HfWGaC (space group P-3m1) | MS1 (remark: doubtful: it includes the strain energy of another functional's geometry) | enthalpy of formation: -0.33 eV/atom
Al7P2As5 (space group R3m) | DFT-PBEsol (remark: without LO-TO splitting) | maximum zone-center phonon frequency (no LO-TO splitting): 448 cm-1
CsRbCd2Bi2 (space group P4mm) | MACE-MPA-0 (machine-learned potential) | modulus of rigidity (Hill average): 7.41 GPa | Young's modulus (Voigt–Reuss–Hill average): 19.03 GPa | C11: 28.33 GPa | C12: 9.73 GPa | C13: 9.65 GPa | C33: 19.83 GPa
Nb3B4 (space group Immm) | DFT-HSE06 | softest optical mode frequency at q = 0 (negative if unstable): 202.7 cm-1
MgZrAg (space group P4/nmm) | DFT-PBEsol | room-temperature resistivity: 11.0 μΩ·cm
MgGeP2 (magnesium germanium diphosphide) (space group I-42d), +1.6% [001] uniaxial strain | DFT-r2SCAN | lattice parameter along the a axis: 5.733 Å | unit-cell parameter c: 10.79 Å | volumetric mass density: 2.977 g/cc | average nearest-neighbor distance ⟨dNN⟩: 2.388 Å | shortest Mg–neighbor distance in the first coordination shell: 2.539 Å | longest center-to-vertex distance in the Mg coordination polyhedron: 2.539 Å [experimental value: unstrained MgGeP2 (sphalerite, F-43m): density 2.92 g/cm³ (298 K, X-ray)]
MgV4AlC2 (space group P-6m2) | DFT-PBEsol | C33: 265.3 GPa | C44: 97.07 GPa | isotropic Poisson ratio (VRH): 0.206 | polycrystalline longitudinal sound velocity: 7.887 km s⁻¹ | isotropic aggregate VS: 4.800 km s⁻¹ | Debye temperature derived from elastic moduli: 683.0 K
ordered MgAs0.5P3.5 (space group P1) | DFT-PBEsol | enthalpy of formation: -0.30 eV/atom
Ca4Co4BCSi2 (space group C2/m) | DFT (LDA) | DOS near EF (about ±0.4 eV): 0.493 states/eV per atom
Li2O (space group Pnma) | PBE0 | calculated energy band gap: 8.24 eV [experimental value: Li2O (Fm-3m): band gap 8.0 eV]
SrTaNO2 (space group I4cm) | DFT-HSE06 | Debye temperature derived from elastic moduli: 501.7 K
ScAlN2 (space group Pmmn), +1.5% uniaxial strain along [100] | rSCAN | energy relative to the unstrained structure: 3.225 meV atom⁻¹ | uniaxial stress (+ tensile, − compressive): 7.023 GPa